Calculated properties

formula & symmetry & method & phonon-corrected volume V at room temperature from the r2SCAN meta-GGA [Å3/atom] & expt. \\
\hline
Cu & Fm-3m & r²SCAN, at 300 K with vibrations & 11.61 & volume 11.79 Å³/atom (293 K, diffraction) \\
GaScS3 & P61 & r²SCAN, at 300 K with vibrations & 24.07 & - \\